Calculated properties

Formula  Space group  measured  Method  Remark  Result
ordered AlAs₀.₂₅P₀.₇₅  P4̄3m  -  GFN1-xTB (tight binding)  -  shear modulus (Hill average) 35.77 GPa; Young's modulus (Hill average) 91.62 GPa; highest zone-centre vibration of the computed cell 379.9 cm⁻¹; energy of mixing from AlP and AlAs in the F-43m structure -21.69 meV/atom; Poisson's ratio (Hill average) 0.281; Vickers hardness (empirical estimate) 5.401 GPa
ordered Ge₂.₅Si₀.₅N₄  I4̄  -  PET-MAD-S 1.6 (machine-learned potential)  -  shear modulus (Hill average) 117.6 GPa; Young's modulus (Hill average) 299.3 GPa; elastic constant C11 307.0 GPa; elastic constant C12 175.2 GPa; elastic constant C13 174.6 GPa; elastic constant C33 313.3 GPa
ordered Sn₀.₂₅Ge₀.₇₅S₁.₅Se₀.₅  P1  -  PBEsol  -  shear modulus (Hill average) 11.20 GPa; Young's modulus (Hill average) 27.89 GPa; highest zone-centre vibration of the computed cell 391.3 cm⁻¹; energy of mixing from Sn2S3Se and Ge2S3Se in the C2 structure -0.299 meV/atom; Poisson's ratio (Hill average) 0.246; longitudinal speed of sound in a polycrystal 2.982 km/s
TiMo₄  Fmmm  -  EAM (force field)  -  shear modulus (Hill average) 99.20 GPa; Young's modulus (Hill average) 258.5 GPa; Poisson's ratio (Hill average) 0.303; longitudinal speed of sound in a polycrystal 6.247 km/s; transverse speed of sound in a polycrystal 3.323 km/s; elastic Debye temperature 439.1 K
Al₂CTe  R3m  -  PBEsol  -  shear modulus (Hill average) 32.52 GPa; Young's modulus (Hill average) 83.83 GPa; elastic constant C11 134.2 GPa; elastic constant C12 34.57 GPa; elastic constant C13 34.99 GPa; elastic constant C33 118.9 GPa
B3 magnesia  -  MgO (Fm-3m): shear modulus 132 GPa (ceramic, 298 K, extrapolated to zero porosity); MgO (cubic, Fm-3m): Young's modulus 300 GPa (polycrystal, 293 K)  r2SCAN  -  shear modulus (Hill average) 50.78 GPa; Young's modulus (Hill average) 134.3 GPa; elastic constant C11 155.6 GPa; elastic constant C12 111.0 GPa; elastic constant C44 87.22 GPa
Ni₅Pt₃GeSi₇  Pm  -  PET-OMat-S (machine-learned potential)  -  shear modulus (Hill average) 61.70 GPa; Young's modulus (Hill average) 164.4 GPa; highest zone-centre vibration of the computed cell 424.0 cm⁻¹; energy of mixing from Ni8GeSi7 and Pt8GeSi7 in the Pm structure 8.562 meV/atom
Ga2AlAs2Sb  I-4m2  -  PBE  -  shear modulus (Hill average) 35.32 GPa; Young's modulus (Hill average) 87.56 GPa; elastic constant C11 110.6 GPa; elastic constant C12 19.10 GPa; elastic constant C13 39.28 GPa
SnSi5C2  Cm  -  PET-OMAD-S (machine-learned potential)  -  shear modulus (Hill average) 60.73 GPa; Young's modulus (Hill average) 154.2 GPa; Poisson's ratio (Hill average) 0.270; Vickers hardness (empirical estimate) 9.171 GPa; longitudinal speed of sound in a polycrystal 7.277 km/s; transverse speed of sound in a polycrystal 4.086 km/s
MgSb₂O₆ (magnesium antimonate)  C2/m  -  PET-OMAD-S (machine-learned potential)  -  shear modulus (Hill average) 46.73 GPa; Young's modulus (Hill average) 120.9 GPa; highest zone-centre vibration of the computed cell 774.1 cm⁻¹
W2Mo5  C2/m  -  PET-OMAD-S (machine-learned potential)  -  shear modulus (Hill average) 100.2 GPa; Young's modulus (Hill average) 267.6 GPa; Poisson's ratio (Hill average) 0.335; longitudinal speed of sound in a polycrystal 5.570 km/s; transverse speed of sound in a polycrystal 2.775 km/s; elastic Debye temperature 372.2 K
Pb₄SnSe₄Te  R3m  -  SevenNet-0 (machine-learned potential)  -  shear modulus (Hill average) 18.12 GPa; Young's modulus (Hill average) 47.18 GPa; elastic constant C11 61.61 GPa; elastic constant C12 22.85 GPa; elastic constant C13 33.56 GPa; elastic constant C33 54.29 GPa
ordered Al₀.₅Ga₀.₅Sb  P4̄m2  -  PBE+D4  -  shear modulus (Hill average) 30.00 GPa; Young's modulus (Hill average) 75.91 GPa; energy of mixing from GaSb and AlSb in the F-43m structure 4.710 meV/atom; Poisson's ratio (Hill average) 0.265; longitudinal speed of sound in a polycrystal 4.378 km/s; transverse speed of sound in a polycrystal 2.476 km/s
Sc2O3  R-3c  Sc2O3 (Ia-3): Young's modulus 229 GPa (powder, sonic resonance); Sc2O3 (cubic, Ia-3): shear modulus 90 GPa (293 K)  r2SCAN+rVV10  -  shear modulus (Hill average) 89.68 GPa; Young's modulus (Hill average) 232.9 GPa; elastic constant C11 338.4 GPa; elastic constant C12 164.0 GPa; elastic constant C13 122.2 GPa; elastic constant C33 265.9 GPa
GaAl₅AsP₅  Pmm2  -  GFN1-xTB (tight binding)  -  shear modulus (Hill average) 36.15 GPa; Young's modulus (Hill average) 92.37 GPa; highest zone-centre vibration of the computed cell 413.6 cm⁻¹; energy of mixing from GaAl5As6 and GaAl5P6 in the Pmm2 structure -15.54 meV/atom
GeSi9  I-4m2  -  PBEsol  -  shear modulus (Hill average) 60.81 GPa; Young's modulus (Hill average) 149.3 GPa; elastic constant C11 181.2 GPa; elastic constant C12 33.28 GPa
ordered TiTa₀.₅Nb₀.₅O₄  Immm  -  MACE-MPA-0 (machine-learned potential)  -  shear modulus (Hill average) 78.00 GPa; Young's modulus (Hill average) 206.6 GPa; highest zone-centre vibration of the computed cell 608.9 cm⁻¹; energy of mixing from TiNbO4 and TiTaO4 in the Cmmm structure -3.734 meV/atom; Poisson's ratio (Hill average) 0.324; longitudinal speed of sound in a polycrystal 7.071 km/s
Ca₃CO  Pm3̄m  -  PBEsol  -  shear modulus (Hill average) 56.34 GPa; Young's modulus (Hill average) 134.1 GPa; elastic constant C11 183.4 GPa; elastic constant C12 16.39 GPa; elastic constant C44 43.09 GPa; Poisson's ratio (Hill average) 0.190
ordered Na₀.₅Li₀.₅Sn₂As₂  P2/m  -  PET-MAD-S 1.6 (machine-learned potential)  -  shear modulus (Hill average) 18.94 GPa; Young's modulus (Hill average) 48.62 GPa; highest zone-centre vibration of the computed cell 208.1 cm⁻¹; energy of mixing from NaSn2As2 and LiSn2As2 in the R-3m structure 4.254 meV/atom; Poisson's ratio (Hill average) 0.284; longitudinal speed of sound in a polycrystal 3.403 km/s
CSi5  C2/m  -  MACE-MPA-0 (machine-learned potential)  -  shear modulus (Hill average) 45.65 GPa; Young's modulus (Hill average) 114.1 GPa; Poisson's ratio (Hill average) 0.250; Vickers hardness (empirical estimate) 6.893 GPa; longitudinal speed of sound in a polycrystal 7.402 km/s; transverse speed of sound in a polycrystal 4.273 km/s
Hf₂TiC₃  Immm  -  SevenNet-0 (machine-learned potential)  -  shear modulus (Hill average) 148.6 GPa; Young's modulus (Hill average) 373.2 GPa; highest zone-centre vibration of the computed cell 615.3 cm⁻¹; energy of mixing from TiC and HfC in the Fm-3m structure 51.84 meV/atom; Poisson's ratio (Hill average) 0.255; longitudinal speed of sound in a polycrystal 6.630 km/s
Cd4HgSe5  Imm2  -  Stillinger-Weber (force field)  -  shear modulus (Hill average) 28.41 GPa; Young's modulus (Hill average) 72.33 GPa; highest zone-centre vibration of the computed cell 256.1 cm⁻¹; Poisson's ratio (Hill average) 0.273; longitudinal speed of sound in a polycrystal 3.817 km/s; transverse speed of sound in a polycrystal 2.132 km/s
WMoAl10  P312  -  PET-MAD-S 1.6 (machine-learned potential)  -  shear modulus (Hill average) 88.27 GPa; Young's modulus (Hill average) 215.1 GPa; elastic constant C11 235.2 GPa; elastic constant C12 79.59 GPa; elastic constant C13 61.79 GPa; elastic constant C33 270.8 GPa
TaNbN  P3m1  -  MACE-MPA-0 (machine-learned potential)  -  shear modulus (Hill average) 60.15 GPa; Young's modulus (Hill average) 167.9 GPa; elastic constant C11 401.5 GPa; elastic constant C12 171.5 GPa; elastic constant C13 207.0 GPa; elastic constant C33 453.6 GPa
ordered Ca₃Sn₀.₅Ge₀.₅O  P4/mmm  -  PBEsol  doubtful  shear modulus (Hill average) 47.87 GPa; Young's modulus (Hill average) 114.0 GPa; elastic constant C11 129.1 GPa; elastic constant C12 21.72 GPa; elastic constant C13 33.21 GPa; elastic constant C33 119.1 GPa
ordered Hg₀.₁₂₅Zn₀.₈₇₅Se₀.₁₂₅S₀.₈₇₅  Pm  -  Stillinger-Weber (force field)  -  shear modulus (Hill average) 28.33 GPa; Young's modulus (Hill average) 76.23 GPa; highest zone-centre vibration of the computed cell 464.4 cm⁻¹; energy of mixing from HgZn7S8 and HgZn7Se8 in the Pm structure 5.115 meV/atom
GdY₂N₃  P3̄m1  -  SevenNet-l3i5+D3(BJ) (machine-learned potential)  -  shear modulus (Hill average) 105.4 GPa; Young's modulus (Hill average) 259.8 GPa; elastic constant C11 302.8 GPa; elastic constant C12 91.34 GPa; elastic constant C13 90.82 GPa; elastic constant C33 305.3 GPa
ordered Mg₀.₅Zn₀.₅SiO₃  R3  -  MACE-MPA-0 (machine-learned potential)  -  shear modulus (Hill average) 89.50 GPa; Young's modulus (Hill average) 230.1 GPa; elastic constant C11 392.1 GPa; elastic constant C12 142.0 GPa; elastic constant C13 71.77 GPa; elastic constant C33 287.9 GPa
Ta₃MoW₂N₆  P3  -  PET-OMat-S (machine-learned potential)  -  shear modulus (Hill average) 135.2 GPa; Young's modulus (Hill average) 357.8 GPa; highest zone-centre vibration of the computed cell 665.2 cm⁻¹; energy of mixing from TaMoN2 and TaWN2 in the P-6 structure -0.237 meV/atom
Cu3TaTe3Se  R3m  -  PET-OMat-S+D3(BJ) (machine-learned potential)  -  shear modulus (Hill average) 23.73 GPa; Young's modulus (Hill average) 58.13 GPa; highest zone-centre vibration of the computed cell 256.2 cm⁻¹; energy of mixing from Cu3TaTe4 and Cu3TaSe4 in the P-43m structure 0.149 meV/atom
TaNb₂C₃  Immm  -  MACE-MPA-0 (machine-learned potential)  -  shear modulus (Hill average) 193.4 GPa; Young's modulus (Hill average) 490.2 GPa; Poisson's ratio (Hill average) 0.268; longitudinal speed of sound in a polycrystal 7.877 km/s; transverse speed of sound in a polycrystal 4.438 km/s; elastic Debye temperature 654.0 K
In₂GaAsSb₂  P3m1  -  PET-MAD-S 1.6 (machine-learned potential)  -  shear modulus (Hill average) 25.00 GPa; Young's modulus (Hill average) 63.89 GPa; elastic constant C11 84.93 GPa; elastic constant C12 30.00 GPa; elastic constant C13 26.49 GPa; elastic constant C33 95.60 GPa